At the PBEsol level, Cd2SSe (R3m) (-3% biaxial strain in the (0001) plane) shows a V/N of 25.6 Å^3/atom.
According to MACE-MPA-0 (machine-learned potential), PtPdSi2 (Pmn21) has a V/N of 15.0 Å^3/atom.
At the PBE+D3(BJ) level, ordered WSe0.25S1.75 (R3m) ((0001) in-plane biaxial strain of -1%) shows a V/N of 17.4 Å^3/atom.
At the r2SCAN level, Mg2CdCaSe4 (Cm) ((001) in-plane biaxial strain of +3%) shows a V/N of 29.6 Å^3/atom.
At the PBEsol level, ordered Ge0.25Si0.75O2 (P3) shows a V/N of 16.3 Å^3/atom.
At the PBE+D3(BJ) level, Ga2TeSe (P-6m2) (P-6m2 order with 30% unlike pairs) shows a V/N of 27.0 Å^3/atom.
According to PBE, Mg10TlAl (C2) has a V/N of 22.5 Å^3/atom.
At the PBE level, titanium(IV) oxide (P42/nmc) shows a V/N of 10.2 Å^3/atom. Experimentally, TiO2 (P42/mnm) has a volume of 10.41 Å³/atom (diffraction).
According to GFN1-xTB (tight binding), ordered Sn0.25Si0.75 (P3m1) (uniaxial [11-20] strain of +0.8%) has a V/N of 24.2 Å^3/atom.
According to r2SCAN, BaAl2HfO6 (P4/mmm) (at 2.5 GPa) has a V/N of 10.3 Å^3/atom.
According to PBE, Sc2GaAlN4 (Cm) (-1.5% biaxial strain in the (001) plane) has a V/N of 10.3 Å^3/atom.
At the PET-MAD-S 1.6 (machine-learned potential) level, Pt6InSb (P4/mmm) shows a V/N of 16.4 Å^3/atom.